Calculated properties

[GGA-PBEsol] VRh₃ (space group Pm3̄m, #221), uniaxial strain ∥ [111]: +0.75%: volume = 13.3 Å³/atom; vs experiment: unstrained VRh3 (Pm-3m): volume 13.66 Å³/atom (diffraction)